Calculated properties

r²SCAN gives PdSn4 (Ccce) a mass per unit volume of 7.984 g/cc, an average nearest-neighbour interatomic distance of 2.804 Å, a lattice parameter along the a axis of 6.483 Å, a b-axis lattice constant of 11.59 Å, a c lattice constant of 6.434 Å and an avg. distance from Pd to its 8 NNs of 2.806 Å. Measurements on it find a = 6.441 Å (298 K, Bond X-ray diffractometry, on the paper's own axes).
revPBE predicts that CsTlPb2Br6 (Pmn21) (remark: doubtful: it includes the strain energy of another functional's geometry) has an excess enthalpy over a mechanical mixture of Pnma CsPbBr3 and Pnma TlPbBr3 of 1.482 meV per atom.